DFT results

| Compound | Symmetry | System | Theory | Remark | Result | lab value |
|---|---|---|---|---|---|---|
| Hf5Ga3 | P63/mcm | - | PET-MAD-S 1.6 (machine-learned potential) | - | mean atomic volume 19.6 Å³ per atom | volume 19.48 Å³/atom (diffraction) |
| CuBr (cuprous bromide) | - | two-dimensional crystal | DFT (PBEsol) | - | IP 5.26 eV | - |
| rutile manganese difluoride | - | biaxial ε∥ = +3.6%, (001) plane | DFT (PBEsol) | not the ground state; without LO-TO splitting | top zone-centre optical mode 428 1/cm | unstrained MnF2 (rutile, antiferromagnetic, P42/mnm): highest zone-centre phonon 480.5 cm⁻¹ (5 K, Raman scattering) |
| ordered GaSe0.75S0.25 | P3m1 | - | r2SCAN+D3(BJ) | - | mean atomic volume 23.8 Å³ per atom | - |
| Ag2CoSn | P4/nmm | - | DFT (PBE) | - | near-Fermi-level density of states (DOS, window half-width ≈ 0.2 eV) 0.456 states/eV per atom | - |
| SrAg2Si2 | I4/mmm | - | LAK | - | mean atomic volume 21.2 Å³ per atom | volume 20.11 Å³/atom (diffraction) |
| W2MoCrC4 | Cm | - | DFT-LDA | doubtful: it includes the strain energy of another functional's geometry | relative energy taking the Pmm2 atomic ordering with 44% unlike-species pairs as zero -3.866 meV/atom | - |
| Sr2Ag2AsBi | P-6m2 | - | DFT (PBE) | - | mean atomic volume 28.3 Å³ per atom | - |
| HoRu2Ge2 | I4/mmm | - | PBEsol+U | - | near-Fermi-level density of states (DOS, window half-width ≈ 0.2 eV) 0.532 states/eV per atom; electron spin polarization in an energy window around EF -0.80 %; largest atomic spin magnetic moment 3.985 μB | ordered moment 6.6 μB (for Ho) |
| CoCaCr4O8 | F-43m | - | LDA+U | not the ground state | magnetic moment per atom 1.07 μ_B/atom | - |
| BaMn2P2 | I4/mmm | - | DFT (PBEsol) | - | magnetic moment per atom 0.55 μ_B/atom | - |
| TbCrB2 | Imma | - | DFT (PBE) | - | mean atomic volume 13.4 Å³ per atom | - |
| ordered Al0.75In0.25P | Amm2 | +1.5% strain applied along the [100] axis | PET-OMat-S (machine-learned potential) | - | energy relative to the unstrained structure 1.641 meV/atom; uniaxial stress σ (positive in tension) 1.574 GPa | - |
| ordered InTe0.25Se0.5S0.25 | - | two-dimensional crystal | HSE06 hybrid DFT | doubtful | IP 6.25 eV | - |
| La2CoIn5Ga5 | I-4m2 | - | PET-OMat-S (machine-learned potential) | - | heat of formation -0.28 eV per atom | - |
| SnGeSi2O8 | P2/m | +3% uniaxial strain along [010] | GW (G0W0 from PBEsol) | - | theoretical electronic band gap 3.94 eV | - |
| Zr3GeO8 | Amm2 | - | MACE-MPA-0+D3(BJ) (machine-learned potential) | - | mean atomic volume 11.2 Å³ per atom | Zr3GeO8 (I-42m): volume 10.91 Å³/atom (diffraction) |
| ordered NbS1.5Se0.5 | P3m1 | - | PBE+D3(BJ) | - | near-Fermi-level density of states (DOS, window half-width ≈ 0.2 eV) 0.880 states/eV per atom | - |
| SnSb2Te4 | - | two-dimensional crystal | PET-OMAD-S (machine-learned potential) | without LO-TO splitting | top zone-centre optical mode 162 1/cm | - |
| CsAu3SbCl | P3m1 | - | r2SCAN+D3(BJ) | doubtful: it relaxed to a cell whose proportions differ from the given one's by over 8% | effective mass of electrons 0.19 m₀ | - |
| AgPtAu2 | P-6m2 | - | DFT (PBE) | - | mean atomic volume 17.2 Å³ per atom | - |
| ZrPt2Se6 | P-3m1 | - | GFN1-xTB (tight binding) | doubtful: it relaxed to a cell whose proportions differ from the given one's by over 8%; without LO-TO splitting | top zone-centre optical mode 217 1/cm | - |
| CdB2TiO6 | R-3 | - | MACE-MPA-0 (machine-learned potential) | - | modulus of rigidity (Hill average) 59.27 GPa; E_Hill 154.0 GPa; elastic tensor component C11 291.2 GPa; elastic tensor component C12 109.1 GPa; elastic tensor component C13 76.15 GPa; elastic tensor component C33 138.6 GPa | - |
| TaWMo2P4 | P-6m2 | - | SevenNet-l3i5 (machine-learned potential) | without LO-TO splitting | top zone-centre optical mode 461 1/cm | - |
| InGaS3 | R3c | - | DFT (PBEsol) | without LO-TO splitting | top zone-centre optical mode 347 1/cm | - |
| ZrRuBi | P-62m | pressure: 4 GPa | DFT (PBE) | - | near-Fermi-level density of states (DOS, window half-width ≈ 0.2 eV) 0.645 states/eV per atom | - |
| Mg3Zn3S5Se | P3m1 | - | HSE06@PBE | - | theoretical minimum direct band gap 2.880 eV | - |
| HfNbTiN3 | Imm2 | - | DFT (PBEsol) | - | crystal density 9.573 g/cm^3; mean nearest-neighbour distance 2.156 angstrom; unit cell dimension a 3.085 angstrom; b 4.355 angstrom; lattice parameter c 9.328 angstrom; mean Nb-site bond distance (CN = 6) 2.212 angstrom | - |
| Ga2ScN3 | P63mc | - | r2SCAN meta-GGA | - | theoretical minimum direct band gap 2.473 eV | - |
| ordered Sr0.5Ca0.5MnO3 | P4/mmm | - | DFT (PBE) | not the ground state; doubtful: it includes the strain energy of another functional's geometry | heat of formation -2.30 eV per atom | - |
| HfSnTe2Se2 | C2 | +1.5% strain applied along the [100] axis | PW91 | - | effective mass of electrons 0.60 m₀ | - |
| ferroelectric LiNbO3 | R3c | started as R3c | SevenNet-l3i5 (machine-learned potential) | - | total-energy difference E − E_R-3c -30.11 meV/atom | - |